[PBEsol+D3(BJ)] chalcopyrite BeSiAs2 (I-42d): theoretical band gap = 0.83 eV
[HSE06] Al2Sn2Se3S (Fmm2), -4.5% uniaxial strain along [010]: theoretical band gap = 0.00 eV
[DD-RSH-CAM] Zn2ZrTiN4 (P2/m): theoretical band gap = 1.99 eV
[HSE06+D3(BJ)] antimony selenobromide (SbSeBr) (P3m1), on the lattice of SbSeCl: theoretical band gap = 1.07 eV [observed: unstrained SbSeBr (SbSI type, Pnma): band gap = 1.84 eV]
[HSE06] tantalum disilicide (TaSi2) (P4/nmm), on the lattice of TaGe2: theoretical band gap = 0.00 eV [observed: unstrained TaSi2 (P6222): band gap = 0 eV (a metal, no gap)]
[HSE06] CsCl-type PdIn, -0.8% uniaxial strain along [110]: theoretical band gap = 0.00 eV [observed: unstrained PdIn (B2, Pm-3m): band gap = 0 eV (a metal, no gap)]
[DD-RSH-CAM] Cd5HgS5Se (P3m1): theoretical band gap = 1.58 eV
[MVS] ringwoodite (magnesium orthosilicate): theoretical band gap = 6.31 eV [observed: Mg2SiO4 (forsterite, Pnma): band gap = 8.4 eV (single crystal)]
[r2SCAN] Ca3SiO (Imma), -2.4% uniaxial strain along [010] (remark: doubtful: the gap is so narrow that the bands may be crossed or inverted): theoretical band gap = 0.10 eV [observed: unstrained Ca3SiO (Imma): band gap = 0.87 eV (powder, diffuse reflectance)]
[r2SCAN] rhombohedral LAO, -0.8% uniaxial strain along [0001]: theoretical band gap = 4.41 eV [observed: unstrained LaAlO3 (R-3c): band gap = 5.6 eV (single crystal, optical measurement)]
[HSE12] Sr-Mg-Au-Ga compound SrMgAuGa (R3m): theoretical band gap = 0.00 eV
[LDA] YRh2GeAs (I4mm): theoretical band gap = 0.00 eV
[LDA] Rb2TlI3 (Immm): theoretical band gap = 3.06 eV
[r2SCAN+rVV10] Mo2Pt2Se7Te (P3m1): theoretical band gap = 0.00 eV
[TASK] Al3BAs4 (Amm2): theoretical band gap = 1.14 eV
[HSE12s] MnFeSn2 (Fm-3m): theoretical band gap = 0.00 eV
[PBEsol] Fe-Ni-Ga compound Fe2Ni2Ga (R-3m), on the lattice of Fe2Ni2Al: theoretical band gap = 0.00 eV
[HSEsol] WMoN (tungsten molybdenum nitride) (Imma): theoretical band gap = 0.00 eV
[LDA] BaGeAs2O8 (C2/m), -3% biaxial strain in the (001) plane, other dimensions held: theoretical band gap = 3.26 eV
[DD-r2SCANH] Cs2RbRhF6 (R-3), +1.5% shear strain between [11-20] and [0001]: theoretical band gap = 8.05 eV
[HSE06] ZrV3C4 (zirconium vanadium carbide) (Pmm2), on the lattice of TiV3C4: theoretical band gap = 0.00 eV
[HSE06] Ba-Ca-Au compound Ba2CaAu (P4/mmm), on the lattice of Ba2SrAu: theoretical band gap = 0.00 eV
[LC-ωPBE] BeZnSe2 (beryllium zinc selenide) (R3m): theoretical band gap = 8.01 eV
[HISS+SOC] In3GaP2Sb2 (Pmm2): theoretical band gap = 0.63 eV